formula & space group & case & method & remark & result & experiment \\
\hline
ZrPt₄Sn & F-43m, cubic & fixed ZrNi₄Sn cell & MACE-MPA-0 (machine-learned potential) & without LO-TO splitting & highest zone-center phonon 422 cm-1 & - \\
Hf₂PdAu₃ & P4mm, tetragonal & - & AM05 & doubtful: it includes the strain energy of another functional's geometry & formation energy -0.7 eV/atom & - \\
HfNbC & R3m, rhombohedral & - & LAK & - & density of states within about 0.2 eV of the Fermi level 0.594 states/eV per atom; mean Fermi velocity 4.267 10⁵ m/s & - \\
BaAuPb₃ & I4mm, tetragonal & - & AM05 & - & density of states within about 0.2 eV of the Fermi level 0.372 states/eV per atom; shear modulus (Hill average) 9.61 GPa; Young's modulus (Hill average) 26.92 GPa; elastic constant C11 55.59 GPa; elastic constant C12 42.93 GPa; elastic constant C13 37.75 GPa & - \\
ThNBr & P4/nmm & - & DFT (PBEsol) & doubtful: it relaxed to a cell whose proportions differ from the given one's by over 8% & highest zone-centre vibration of the computed cell 651.9 cm⁻¹ & - \\
LuIr & P63/mmc & - & optB88-vdW & - & volume 22 Å³/atom & LuIr (Pm-3m): volume = 18.50 Å³/atom (diffraction) \\
Ag₂CdVTe₄ & I-42m, tetragonal & - & PET-OMat-S (machine-learned potential) & - & lowest optical phonon at the zone centre (negative if imaginary) 33.14 cm⁻¹ & - \\
Mn4SSeTe2 & R3m & on the lattice of Zn4SSeTe2 & HISS & - & magnetic moment 2.5 μB/atom & - \\
ordered K₂Se₀.₅Te₀.₅ & P4/mmm, tetragonal & - & DFT (PBEsol) & - & lowest optical phonon at the zone centre (negative if imaginary) 65.30 cm⁻¹; mean electronic relative permittivity 3.467; mean lattice thermal conductivity at 300 K 1.710 W/(m K); lattice thermal conductivity across the c axis at 300 K 1.779 W/(m K); lattice thermal conductivity along the c axis at 300 K 1.572 W/(m K); mean lattice thermal conductivity at 300 K with a single isotope of each element 1.723 W/(m K) & - \\
CoSn₂ (cobalt distannide) & Fm-3m, cubic & +1% equibiaxial strain in (001) & r2SCAN meta-GGA & - & density of states within about 0.2 eV of the Fermi level 0.566 states/eV per atom; mean Fermi velocity 5.799 10⁵ m/s; energy relative to the unstrained cell 2.296 meV/atom; mean in-plane stress, positive in tension 1.890 GPa & - \\
Rb4IrO4 & C2/m & on the lattice of Cs4IrO4 & r2SCAN meta-GGA & - & mean distance to the nearest neighbour 2.338 Å; mean distance from the Rb site to its first shell of neighbours 2.996 Å & - \\
Cd3ZnSe3Te & Pm & - & DFT (PBEsol) & doubtful & mean electronic relative permittivity 8.023; long-wavelength refractive index (mean over directions) 2.833 & - \\